First-principles data

- cubic aluminum arsenide, selenium substituting for arsenic, on 1 of 16 sublattice sites: DFT-PBE a-axis length 5.736 Å, average distance from the dopant site to its 4 nearest neighbors 2.588 Å, volume change per atom -0.014 %
- rock-salt germanium carbide: DFT-r2SCAN a-axis length 4.344 Å
- TiS$_{2}$ (titanium disulfide) in I4$_{1}$/amd, No. 141, gallium substituting for titanium, on 1 of 8 sublattice sites: DFT-PBEsol a-axis length 6.822 Å, c-axis length 9.638 Å, average distance from the dopant site to its 6 nearest neighbors 2.451 Å, volume change per atom 0.891 %
- ordered W$_{0.5}$Mo$_{0.5}$Ge$_{0.5}$Si$_{1.5}$ in Cm, No. 8: DFT-r2SCAN a-axis length 8.534 Å, unit-cell edge length b 3.239 Å, c-axis length 6.480 Å, conventional unit cell angle β 112.2 deg
- Al$_{2}$GaSb$_{3}$ in P3m1, No. 156, zinc substituting for aluminum (site 1 of 2), 12.5% Zn doping: DFT-PBE a-axis length 4.389 Å, c-axis length 10.80 Å, average distance from the dopant site to its 4 nearest neighbors 2.654 Å, volume change per atom -0.501 %
- GeCu2O4 in I-42m: DFT-PBE a-axis length 5.292 Å, c-axis length 6.191 Å, ρ 5.052 g/cm3, average nearest-neighbor distance ⟨d$_{NN}$⟩ 1.853 Å, shortest interatomic contact 1.802 Å
- ordered W$_{0.5}$Mo$_{0.5}$STe in P$\bar{6}$m2, No. 187, bromine substituting for sulfur, 1 in every 8, with -1.6% equibiaxial strain parallel to (0001) in the ordered crystal's frame: rVV10 a-axis length 3.344 Å, c-axis length 13.55 Å, average distance from the dopant site to its 3 nearest neighbors 2.705 Å, volume change per atom 0.870 %
- ordered Cd$_{0.5}$Zn$_{0.5}$Te in P3m1, No. 156, thallium substituting for cadmium, on 1 of 9 sublattice sites: DFT-PBE a-axis length 4.527 Å, c-axis length 7.506 Å, average distance from the dopant site to its 4 nearest neighbors 2.998 Å, volume change per atom 1.460 %
- AlAu$_{2}$Mg in P6$_{3}$/mmc, No. 194: DFT-PBE a-axis length 4.412 Å, c-axis length 8.714 Å
- spinel Sn3N4 in Fd-3m, In substituting for Sn (4-fold site), 1 in 12: DFT-PBEsol a-axis length 9.065 Å, average distance from the dopant site to its 4 nearest neighbors 2.150 Å, volume change per atom 0.688 %
- CrSi$_{2}$ (chromium disilicide) in I4/mmm, No. 139: DFT-PBEsol a-axis length 3.052 Å, c-axis length 7.478 Å, ρ 5.156 g/cm3, average nearest-neighbor distance ⟨d$_{NN}$⟩ 2.450 Å, shortest interatomic contact 2.436 Å [experiment: CrSi2 (P6222): density 4.9 g/cm³]
- GaBS2 in P-6m2: rev-vdW-DF2 a-axis length 3.287 Å, c-axis length 14.76 Å
- NiPtFeMn in Pmm2, No. 25, lead substituting for platinum, on 1 of 8 sublattice sites: DFT-PBE a-axis length 2.732 Å, unit-cell edge length b 3.628 Å, c-axis length 5.422 Å, average distance from the dopant site to its 12 nearest neighbors 2.776 Å, volume change per atom 1.833 %
- InAuTe$_{2}$ in R3m, No. 160: DFT-PBEsol a-axis length 4.542 Å, c-axis length 21.90 Å
- ZrSiC$_{2}$ in P3m1, No. 156, boron substituting for carbon (site 2 of 6), on 1 of 24 sublattice sites: DFT-PBEsol a-axis length 3.306 Å, c-axis length 16.80 Å, average distance from the dopant site to its 4 nearest neighbors 2.052 Å, volume change per atom 0.969 %
- SbVS$_{4}$ in P$\bar{6}$m2, No. 187, mercury substituting for antimony, on 1 of 4 sublattice sites: PBE+D3(BJ) a-axis length 3.375 Å, c-axis length 11.32 Å, average distance from the dopant site to its 6 nearest neighbors 2.634 Å, volume change per atom -3.481 %
- ZrTiO4 in I-4m2: DFT-PBE a-axis length 3.919 Å, c-axis length 10.26 Å, ρ 4.278 g/cm3, average nearest-neighbor distance ⟨d$_{NN}$⟩ 1.999 Å, Zr–neighbour distance averaged over the 6 closest atoms 2.092 Å [experiment: ZrTiO4 (orthorhombic, Pbcn): density 5.15 g/cm³ (theoretical density from unit cell)]
- GeBi$_{2}$Te$_{4}$, sulfur substituting for tellurium (next to 3 Bi) in a sheet, on 1 of 16 sublattice sites: DFT-PBE a-axis length 4.314 Å, distance between the outermost atomic planes 11.39 Å, average distance from the dopant site to its 3 nearest neighbors 2.764 Å, change in the in-plane area per atom -1.033 %
- PtNi in R$\bar{3}$m, No. 166: DFT-PBE a-axis length 2.715 Å, c-axis length 12.75 Å, ρ 15.53 g/cm3, average nearest-neighbor distance ⟨d$_{NN}$⟩ 2.641 Å, shortest interatomic contact 2.641 Å
- Fe (iron), (110)-oriented film, ~11 Å thick: DFT-PBEsol (remark: doubtful) a-axis length 2.406 Å, unit-cell edge length b 3.403 Å, average nearest-neighbor distance ⟨d$_{NN}$⟩ 2.329 Å, distance between the outermost atomic planes 9.365 Å
- LiCl (lithium chloride) in R$\bar{3}$m, No. 166, sulfur substituting for chlorine, doped with 6.25% sulfur and biaxially strained by +1% in the (111) plane: DFT-PBEsol a-axis length 3.614 Å, c-axis length 8.647 Å, average distance from the dopant site to its 6 nearest neighbors 2.550 Å, volume change per atom -0.917 %
- YCI in C2/m, No. 12: r2SCAN+D3(BJ) a-axis length 7.238 Å, unit-cell edge length b 3.885 Å, c-axis length 10.49 Å, conventional unit cell angle β 93.79 deg [experiment: a = 7.217, b = 3.881, c = 10.435 Å (layered monoclinic C2/m, 300 K, x-ray powder diffraction, on the paper's own axes)]
- ordered Cd$_{0.5}$Hg$_{0.5}$S$_{0.5}$Te$_{0.5}$ in Pmm2, No. 25, biaxially strained by +2% in the (001) plane (tetragonal {001}): DFT-PBE a-axis length 4.550 Å, unit-cell edge length b 4.560 Å, c-axis length 6.109 Å
- AlIrY in Imma, No. 74, zinc substituting for aluminum, 12.5% Zn doping: DFT-PBEsol a-axis length 5.284 Å, unit-cell edge length b 5.617 Å, c-axis length 7.214 Å, average distance from the dopant site to its 6 nearest neighbors 2.656 Å, volume change per atom -0.290 %